DFT results

- VMo2Al in P42/mmc: r²SCAN color coordinate L* 81, CIELAB a* (+ red, − green) 0.00, b* value 1, chroma C* 1
- Y6Mg23Ru in Fm-3m: r²SCAN ε″ (interband, 3 eV) 8.1, ε″ (interband, 5 eV) 2.7
- Y4Ga3Si in Pmm2: r²SCAN fractional change in magnetic moment per fractional change in volume 0.19, B 76.8 GPa
- CsSn2Br5 in I4/mcm: HSE calculated E_g 3.09 eV; vs lab value: band gap 3.3 eV (powder, diffuse reflectance)
- Nb3Mo2 in I4/mmm: r²SCAN formation energy from the elements -0.12 eV atom⁻¹
- Tl3Pu2ZrTe6 in C2/m: HSE calculated direct gap E_g^dir 0.57 eV
- Y2Ru2Ga in Immm: r²SCAN C_abs/V of a small sphere in water (400–700 nm) 14 μm²/μm³, C_abs/V of a small sphere in water (700–1350 nm) 5.2 μm²/μm³
- KI2 in I4/mmm: HSE calculated E_g 1.99 eV
- Mn2Cm3Sb3O14 in R-3m: r²SCAN+U V_zz(Sb) -14.4 ×10²¹ V/m², EFG asymmetry parameter η at the Sb site 0.09, absolute value of eQV_zz/h at the antimony nucleus 189 MHz, highest NQR transition frequency for Sb 56.7 MHz
- La2MgTiO6 in P21/c: HSE calculated direct gap E_g^dir 4.94 eV, calculated band gap in the presence of spin-orbit coupling 4.93 eV
- Sr2Ni7P4 in Pmn21: r²SCAN electron occupation of the 3d subshell per nickel atom 8.9, Ni 3d-band center vs. E_F (occupied states) -2.25 eV, electron occupation of the 3p subshell per phosphorus atom 4.1, P 3p-band center vs. E_F (occupied states) -4.75 eV
- Sr3Cu6P5 in Pmmn: r²SCAN Sr-4d N(E_F) per eV per Sr atom 0.16, Cu-3d N(E_F) per eV per Cu atom 0.19, P-3p N(E_F) per eV per P atom 0.51